Calculated properties

1. Cd₈SSe₄Te₃ in R3m: DFT (LDA) calculated Eg 0.00 eV
2. Al₂NP(11-20) in P3m1, film 3.5 angstroms in thickness: PW91 conduction band minimum below the vacuum level 3.04 eV
3. ordered Ge₀.₃₇₅Sn₀.₅Si₀.₁₂₅ in Cm: PET-MAD-S 1.6 (machine-learned potential) enthalpy of mixing ΔH_mix from the Cm end members Ge₃Si₅ and Ge₃Sn₅ 36.84 meV atom⁻¹
4. BiLiNaO₆V in R3: PET-MAD-S 1.6 (machine-learned potential) incompressibility 53 GPa
5. Ag₃K₂Na₃Se₄ in Cm: SevenNet-0 (machine-learned potential) (remark: doubtful: the cell and its end members may not have kept one structure) enthalpy of mixing ΔH_mix from the C2/m end members KAg₃Se₂ and KNa₃Se₂ -41.36 meV atom⁻¹
6. Ge₂Ni₁₁Te₄ in P4mm: optB86b-vdW density of states within about 0.4 eV of the Fermi energy 0.644 states/eV per atom
7. GePd₃Pt₃Si₂ in P-6: DFT-PBEsol ρ 13.19 g/cc, mean nearest-neighbour (NN) spacing 2.470 Å, cell length a 6.486 Å, cell parameter along the c axis 3.570 Å, average nearest-neighbor distance around Si (CN = 9) 2.523 Å, average nearest-neighbor distance around Ge (CN = 9) 2.638 Å
8. orthorhombic OPb, two-dimensional (2D) nanosheet, 1 monolayer: PBE+D3(BJ) mean nearest-neighbour (NN) spacing 2.240 Å, distance between the outermost atomic planes 2.725 Å, cell length a 4.764 Å, b lattice parameter 5.615 Å
9. Ge₂Mo₃Si₄(001) in C2/m, film 6.2 angstroms in thickness: DFT-PBE mean nearest-neighbour (NN) spacing 2.578 Å, film thickness (nucleus to nucleus) 4.323 Å, min. internuclear distance 2.517 Å
10. GeSb₂Te₄ in R3m, two-dimensional (2D) nanosheet, 1 monolayer: DFT-r2SCAN calculated Eg (direct) 0.614 eV
11. ordered Bi₂S₁.₅Te₁.₅ in C2/m, two-dimensional (2D) nanosheet, 1 monolayer: DFT-HSE06 conduction band minimum below the vacuum level 4.87 eV
12. ordered Mg₀.₅Zn₀.₅O, (11-20)-oriented film, approximately 8 Å thick, {110} in cubic notation, with copper replacing the outermost zinc: DFT-PBEsol calculated Eg 0.24 eV
13. Pb4SeS3 in Pm-3m, As substituting for Se, 1 in 4: DFT-PBEsol cell length a 5.940 Å, ⟨d⟩ from the doped site to its 6 NNs 2.923 Å, volumetric strain based on volume per atom -0.887 %
14. Fe₂MnO₄ in I4₁/amd, substitutional tin on the iron site, on 1 of 8 sublattice sites: DFT-PBE maximum atom-resolved spin moment 3.925 Bohr magnetons
15. HfZrPtS6, sheet: DFT-r2SCAN (remark: doubtful: the cell and its end members may not have kept one structure) mixing energy relative to isostructural HfPt₂S₆ and HfZr₂S₆ sheets 45.34 meV atom⁻¹
16. ordered Ga₀.₂Al₀.₈As(100) in I-4, film 13.5 angstroms in thickness: DFT-HSE06 calculated Eg (direct) 1.136 eV
17. Mo₄Re(100) in C2/m, film 12.7 angstroms in thickness: DFT-PBEsol calculated Eg 0.00 eV
18. CdClI₃Rb₂ in Immm: PET-MAD-S 1.6 (machine-learned potential) Debye temperature ΘD from the average sound velocity 121.5 K
19. MnP-type NiSi in Pnma, (001) surface, 5.6 Å film: WC (remark: doubtful: it includes the strain energy of another functional's geometry) surface energy σ 2.18 J/m^2
20. 4H-Ag in P63/mmc, (0001) surface, 16.9 Å film: DFT-r2SCAN work function φ 4.36 eV [measured: Ag (Fm-3m): work function = 4.7 eV (photoelectric)]
21. zinc-blende CdS in F-43m: DFT-PBEsol cell volume per atom 24.8 Å^3/atom [measured: volume = 24.81 Å³/atom (diffraction)]
22. CaF2-type CoSi₂(111), film 18.4 angstroms in thickness: RPBE density of states within about 0.2 eV of the Fermi energy 0.476 states/eV per atom
23. Al₃As₃GaP(010) in Cm, film 8.0 angstroms in thickness: HSE06@PBE ionization energy 5.76 eV
24. PdTe2 in P-3m1, (10-10) surface, 17.7 Å film: DFT-r2SCAN density of states within about 0.2 eV of the Fermi energy 0.376 states/eV per atom